First-principles data

| Compound | Space group | System | Theory | Remark | Result | experiment |
|---|---|---|---|---|---|---|
| AlAsO4 (aluminum arsenate) | P3121 | - | r2SCAN | doubtful | hole effective mass (harmonic mean over directions) 3.843 m_e | - |
| zinc-blende beryllium selenide | F-43m | - | PBEsol | - | direction-averaged optical dielectric constant 6.120; directionally averaged long-wavelength refractive index 2.474; birefringence (ne − no) 0.000 | electronic permittivity = 6.1 |
| tetragonal cesium superoxide | - | - | PBE | - | density of states within about 0.2 eV of the Fermi energy 2.255 states/eV per atom; Fermi velocity averaged over the Fermi surface 0.842 10⁵ m/s | - |
| Al4CuPt | P4/mmm | (101) facet, 13.4 Å slab | LDA | - | density of states within about 0.2 eV of the Fermi energy 0.397 states/eV per atom | - |
| O8SnTi2Zr | I-4 | - | WC | - | hole effective mass (harmonic mean over directions) 2.539 m_e; max. Γ phonon freq. (computed cell) 754.0 cm-1 | - |
| In4AlP5 | Cm | neutral P vacancy (site 1 of 5), 30-atom cell, from the pure elements | SevenNet-l3i5 (machine-learned potential) | - | defect formation energy 2.01 eV | - |
| ZnS (zinc sulfide) | I-4m2 | neutral zinc vacancy, biaxially strained by -1.5% in the (001) plane, cell of 32 atoms | PBE | doubtful: the moment doesn't fit the electron count, so bands are partly filled on this k-mesh | net spin magnetisation per cell 0.889 μ_B; maximum atom-resolved spin moment 0.080 μ_B | - |
| Cu5NiO8 | R-3m | - | PBEsol | doubtful | enthalpy of formation -0.62 eV per atom | - |
| ordered Mo0.5W0.5Te2 | P-1 | neutral tellurium vacancy (site 1 of 4), 24-atom cell, μi = μi(pure element) | optB88-vdW | doubtful: it includes the strain energy of another functional's geometry | defect formation energy 2.83 eV | - |
| GaIn2PbSr2 | P3m1 | gallium-site gold, 1 in every 4 substituted | PBE | - | density of states within about 0.4 eV of the Fermi energy 0.363 states/eV per atom | - |
| ordered Sn0.5Ge0.5Sb2Te4 | P-1 | neutral antimony vacancy (site 1 of 2), 28-atom cell, μi = μi(pure element) | PBEsol | - | defect formation energy 0.60 eV | - |
| tetragonal scheelite bismuth vanadate | - | - | rSCAN | doubtful: it includes the strain energy of another functional's geometry | enthalpy of formation -2.17 eV per atom | - |
| SiC | Pm | - | r2SCAN | - | density of states within about 0.4 eV of the Fermi energy 0.116 states/eV per atom | - |
| LiH2OBr | Cmcm | neutral Li vacancy (2-fold site), 40-atom cell | PBEsol | doubtful: the moment doesn't fit the electron count, so bands are partly filled on this k-mesh | net spin magnetisation per cell 0.875 μ_B; maximum atom-resolved spin moment 0.093 μ_B | - |
| ordered SnS1.5Se0.5 | Pm | - | PET-OMat-S+D3(BJ) (machine-learned potential) | - | enthalpy of formation -0.50 eV per atom | - |
| Li2GeO3 | Cmc21 | (110) surface, 4.8 Å film | PBEsol | - | ⟨dNN⟩ 1.772 angstrom; film thickness (nucleus to nucleus) 4.829 angstrom; shortest interatomic distance d_min 1.694 angstrom | - |